First-principles data

r²SCAN+rVV10 gives Tl3CuNb2Se12 (P21/c) a formation energy per atom of -0.53 eV atom⁻¹. LAK predicts that willemite-type GeO4Zn2 has a theoretical VBM–CBM gap of 2.64 eV. Experimentally, it has a band gap of 4.4 eV (powder, diffuse reflectance). BEEF-vdW, with its ensemble's spread predicts that Cl3Re (R-3m) has a formation energy per atom of -0.77 eV atom⁻¹. In the lab, it shows a formation enthalpy of -263.6 kJ/mol (hexagonal, 298 K). PBE0 predicts that zinc-blende InP (F-43m) (remark: of the electrons alone, at long wavelengths) has a refractive index (RI) of 2.99 and a birefringence of 0.000. Experiment gives it a refractive index of 3.17 (at 1500 nm).